Calculated properties

A 2D sheet of PbFCl-type bismuthyl bromide (1 layer thick) was studied in r²SCAN+D3(BJ), where its E_vac − E_CBM equals 4.68 eV.

As measured, GeS (Pnma) has an electron affinity of 4.11 eV (photoemission ionisation energy minus band gap). Within rev-vdW-DF2, a 2D sheet of α-germanium monosulfide (N = 2 layers) is found to have an E_vac − E_CBM of 3.68 eV.